Calculated properties

Calculations on ottemannite (Sn2S3) in Pnma, orthorhombic with DFT-PBE yield a density of 4.33 g cm⁻³, an energy relative to the most stable decomposition products of 4 meV/atom and a cohesion energy of 3.51 eV per atom. In experiments on it, the density is 4.87 g/cm³ (ottemannite, synthetic).
With r2SCAN+U, we obtain for monoclinic MnH2CPO6 in C2/m, monoclinic a computed direct band gap of 3.33 eV.
Calculations on Cs3Sn2Br9 in P3m1 with r2SCAN+rVV10 yield a formation enthalpy of -1.4 eV per atom.
With DFT-r2SCAN, we obtain for rhombohedral Li3Nb2S4Cl in R-3m, rhombohedral a net magnetic moment μ of 0.0 μ_B/atom.
With DFT-HSE06, we obtain for YIrH6 in R-3m a computed energy gap of 2.9 eV.
Calculations on orthorhombic Ba2MnIF5 in Immm, orthorhombic (element: Mn) with r2SCAN+U+V yield an average linear-response Hubbard U (r2SCAN) of 4.87 eV and an average intersite interaction V with the ligands from r2SCAN linear-response theory of 1.75 eV.
With DFT-r2SCAN, we obtain for monoclinic Cr2AsP3 in Pm, monoclinic a computed energy gap of 0.2 eV.
Calculations on orthorhombic AcBO3 in Pnma, orthorhombic with DFT-HSE06 yield a computed direct band gap of 6.65 eV.
Calculations on monoclinic MnSO4·H2O in C2, monoclinic with r2SCAN+U yield a volume of 12 Å3/atom. Experimentally, MnH2SO5 (C2/c) has a volume of 10.59 Å³/atom (diffraction).
Calculations on rhombohedral Th3PaO8 in R-3m, rhombohedral with DFT-r2SCAN yield a density of 10.11 g cm⁻³, an energy relative to the most stable decomposition products of 8 meV/atom and a cohesion energy of 8.01 eV per atom.
Calculations on hexagonal Mg3SbAs in P63/mmc, hexagonal with PET-MAD, harmonic (on a structure that the potential relaxed and DFT didn't) yield a minimum optical mode frequency at Γ from a machine-learning force field (MLFF, imaginary modes negative) of -38 1/cm, a highest Γ-point phonon frequency without LO-TO splitting (machine-learning potential) of 353 1/cm, a phonon ω_min over cell-doubling q (ML potential, < 0 if imaginary) of -56 1/cm, a MLIP minimum phonon frequency ω_min (negative if imaginary, otherwise 0) of -59 1/cm and an upper limit of the phonon spectrum predicted by an ML potential of 353 1/cm.
With DFT-PBE, we obtain for orthorhombic LiBe2H5 in C2221, orthorhombic a density of 0.71 g cm⁻³, an energy relative to the most stable decomposition products of 24 meV/atom and a cohesion energy of 2.69 eV per atom.
Calculations on hexagonal NdPtSn in P-62m, hexagonal with DFT-PBE yield a volume of 23 Å3/atom.
Calculations on CuTaS2 in R3m with DFT-r2SCAN yield a formation enthalpy of -0.9 eV per atom.
Calculations on V2Ru2C in P63/mmc with DFT-r2SCAN yield an incompressibility of 271 GPa.
Calculations on orthorhombic MnGeO4 in Cmmm, orthorhombic with r2SCAN+U yield an incompressibility of 251 GPa.